SCAN+rVV10 predicts that WNi₂ (space group C2/m) has a density of states within about 0.2 eV of the Fermi level of 0.806 states/eV per atom.
HSE06+D3 gives C2Cl16Si6 (space group P-1) (at 3 GPa) a volume of 22 Å³ per atom.
PBEsol gives NiBiF₅ (space group C2/c) (spin spiral, turn angle 90°) a magnetic moment of 0.0 μB per atom.
SG4 gives Pt₄Au₃Sn (space group I4/mmm) (using the Pt₄Cu₃Sn cell parameters) a density of states within about 0.2 eV of the Fermi level of 0.329 states/eV per atom.
SG4 gives NbPtCu₄ (space group F4̄3m) (+3.6% (001) biaxial strain) a density of states within about 0.2 eV of the Fermi level of 0.606 states/eV per atom, an energy relative to the unstrained cell of 31.67 meV/atom and a mean in-plane stress, positive in tension of 10.76 GPa.
LDA gives carbon dioxide (space group P4₂/mnm) (pressure: 4 GPa) a volume of 10 Å³ per atom. When CO2 (Pa-3) at ambient pressure is measured, the volume is 14.82 Å³/atom (150 K, diffraction).
PBEsol gives Ir2Ni2Ge3Si (space group Pm) (+1.5% biaxial strain in the (010) plane) a density of states within about 0.2 eV of the Fermi level of 0.331 states/eV per atom, an energy relative to the unstrained cell of 4.601 meV/atom and a mean in-plane stress, positive in tension of 3.220 GPa.
EAM (force field) gives Pd₅Au (space group Cmmm) (remark: without LO-TO splitting) a highest zone-center phonon of 198 cm⁻¹.